chalcopyrite zinc germanium nitride(110) surface, slab thickness = 9.6 Å
functional: r²SCAN
ionization potential: 6.01 eV

Rh2SrAs2(110) surface in P2_1/c, No. 14, slab thickness = 7.8 Å
functional: r²SCAN
nearest-neighbor distance averaged over all atoms: 2.545 Å
slab thickness between the outermost nuclei: 6.611 Å
minimum distance between any two atoms: 2.342 Å

Zr4AsN2S in P-6m2
functional: LDA
D(E) averaged from about 0.2 eV below to about 0.2 eV above E_F: 0.384 states/eV per atom

Hf4S3Se3Te2 in Cm, No. 8, phosphorus substituting for selenium (P_Se) (site 2 of 3), 1 in every 6 substituted
functional: rVV10
D(E) averaged from about 0.4 eV below to about 0.4 eV above E_F: 0.200 states/eV per atom

Ga2B5N6P in R3m, No. 160
functional: PBEsol
enthalpy of formation: -0.54 eV per atom

Ruddlesden-Popper Sr2TiO4 in I4/mmm
functional: rigid-ion Morse (force field)
volume: 13.8 Å³ per atom
measured: volume 13.58 Å³/atom (diffraction)

Fe2Ir5Ni2 in C2/m, (110) surface, 10.6 Å film
functional: HSE06
remark: not the ground state
calculated bandgap energy: 0.00 eV

Heusler AlCo2Ti(110) surface in Fm-3m, No. 225, slab thickness = 4.1 Å
functional: PBEsol
surface formation energy: 2.34 J m-2

Co8Mn3Si5 in Pm-3m, No. 221, iron substituting for manganese (Fe_Mn), 1 in every 6 substituted
functional: r²SCAN
D(E) averaged from about 0.4 eV below to about 0.4 eV above E_F: 0.210 states/eV per atom
degree of spin polarisation around E_F: 91.37 %
cell spin magnetic moment: 35 Bohr magnetons
maximum site-projected spin moment: 3.316 Bohr magnetons

In3CuAl3Ge2 in P-62m
functional: PBEsol+D3(BJ)
single-crystal elastic constant C33: 116.3 GPa
single-crystal elastic constant C44: 34.03 GPa
VRH Poisson's ratio: 0.358
longitudinal sound velocity v_l (polycrystalline): 4.181 km/s
aggregate shear-wave velocity V_S: 1.969 km/s
Debye temperature from elastic constants: 250.6 K

Sr2Au4AgZn3 in C222, Ni substituting for Zn (5-fold site), 1 in 9
functional: HSE06
D(E) averaged from about 0.4 eV below to about 0.4 eV above E_F: 0.344 states/eV per atom

Zr4CN3 in P-3m1, No. 164
functional: PET-OMat-S (machine-learned potential)
enthalpy of formation: -1.52 eV per atom